formula & space group & case & functional & result & measured \\
\hline
BaHgSe2 & Pmc21 & - & vdW-DF3-opt2 & formation energy per atom -1.18 eV per atom & - \\
B20 CoSi & P213 & - & MS2 & formation energy per atom -0.38 eV per atom & formation enthalpy = -100.4 kJ/mol (298 K) \\
B1 lithium chloride & - & structure from r2SCAN relaxation & r2SCAN with independent particles and G0W0's gap, where absorption reaches 1 per μm & calculated optical energy gap 9.56 eV & band gap = 9.4 eV (NaCl structure) \\
KAsSe$_2$ & Cc, #9 & - & GGA-PBE & cell volume per atom 34.3 Å³ per atom & KAsSe2 (P1): volume = 30.79 Å³/atom (diffraction) \\
PtHg & P4/mmm & - & revPBE+D3 & longitudinal sound velocity 3.52 km s⁻¹; transverse sound velocity v$_t$ 1.56 km s⁻¹; characteristic Debye temperature Θ 202 K & PtHg (tetragonally distorted cubic, P4/mmm): Debye temperature = 206 K (from recoil-free fraction, two-phase PtHg + Hg2Pt sample, 199Hg Mössbauer spectroscopy) \\
Na$_2$ZnSn$_2$S$_6$ & Fdd2, #43 & - & LAK & calculated VBM–CBM gap 2.39 eV & band gap = 2.71 eV (orthorhombic) \\
ZrSiO4 & I41/amd & - & GGA-PBE & G$_{iso}$ 96.8 GPa; effective isotropic Young modulus Y 251 GPa; ν$_{iso}$ 0.295; elastic stiffness coefficient c$_{11}$ 370 GPa; elastic stiffness coefficient c$_{12}$ 58.4 GPa; elastic stiffness coefficient c$_{13}$ 143 GPa & shear modulus = 98.5 GPa (zircon, 293 K, resonant ultrasound spectroscopy), Young's modulus = 207 GPa (zircon, ceramic, 5-15% porosity), Poisson's ratio = 0.25 (zircon, 298 K), C11 = 424.4 GPa (zircon), C12 = 69.2 GPa (zircon), C13 = 154.2 GPa (zircon, single crystal, set ii of three) \\
hexagonal manganese arsenide & - & - & optB86b-vdW & total magnetic moment per atom 1.36 Bohr magnetons per atom & saturation moment per atom = 1.7 μB (NiAs type, 0 K) \\